{"formula": "hexagonal Yb5Si3", "sg": "No. 193", "observed": "formation enthalpy = -386.4 kJ/mol (298 K, Knudsen effusion mass spectrometry and weight loss)", "xc": "HSE", "remark": "doubtful: it includes the strain energy of another functional's geometry", "enthalpy of formation [eV/atom]": -0.32}
{"formula": "tetragonal WFe2Ni", "sg": "No. 119", "xc": "SevenNet-l3i5 (machine-learned potential)", "enthalpy of formation [eV/atom]": -0.06}
{"formula": "monoclinic Ga8P4AsNSb2", "sg": "No. 8", "xc": "PET-OMat-S (machine-learned potential)", "enthalpy of formation [eV/atom]": -0.19}
{"formula": "Ti2Ag3", "sg": "P4/nmm", "xc": "GGA-PBEsol", "enthalpy of formation [eV/atom]": -0.02}